According to r2SCAN+rVV10, Ga₆N₅P (P31m, #157) has a mean electron mass of 0.17 electron masses.

At the DFT (PBEsol) level, Mg3Zn2O5 (R-3m) (at 2 GPa) shows a volume of 9.4 Å³ per atom.

According to SCAN+rVV10, V₂Se₃Te (P6̄m2, #187) has a volume of 21.8 Å³ per atom.

At the r2SCAN+D3(BJ) level, Al₄P₂AsSb (R3m, #160) shows a volume of 22.8 Å³ per atom.

According to PET-OMAD-S (machine-learned potential), BaCu2InS4 (I-42m) (remark: without LO-TO splitting) has a top optical phonon of 334 cm⁻¹.

According to DFT (PBEsol), the niobium bismuth oxide NbBiO₅ (P4/n, #85) has a volume of 13.8 Å³ per atom.

According to DFT (PBEsol), SrCd₃In₆O₁₂Te (R3m, #160) (remark: doubtful) has a hole mass (harmonic mean over directions) of 5.218 m_e.

At the r2SCAN+SOC level, the strontium zinc arsenide SrZnAs (C2/m, #12) shows a volume of 25.3 Å³ per atom.

At the TASK level, intermetallic Y₃Fe₂Cd (P4/mmm, #123) (on the lattice of Y3Fe2Zn) shows a density of states within about 0.2 eV of the Fermi level of 1.139 states/eV per atom, a spin polarisation near the Fermi level of -47.67 % and a largest spin moment on one atom of 2.689 μB.

According to HSE06 hybrid DFT, kesterite copper zinc germanium sulfide (I4̄, #82) (-3% biaxial strain in the (110) plane) has a computed smallest direct gap of 2.078 eV, an energy relative to the unstrained cell of 15.95 meV/atom and a mean in-plane stress, positive in tension of -4.585 GPa. In the lab, unstrained Cu2ZnGeS4 (I-4) shows a band gap of 2.25 eV (single crystal, spectroscopic ellipsometry at room temperature).

At the HSE06 hybrid DFT level, intermetallic HfZr₃Au₄Al₄ (Imm2, #44) (remark: doubtful: the cell and its end members may not have kept one structure) shows an energy of mixing from ZrAuAl and HfAuAl in the P-6m2 structure of -17.73 meV/atom.

At the r2SCAN meta-GGA level, Fr₆H₂BrCl₃ (Cm, #8) (remark: doubtful) shows a hole mass (harmonic mean over directions) of 7.474 m_e.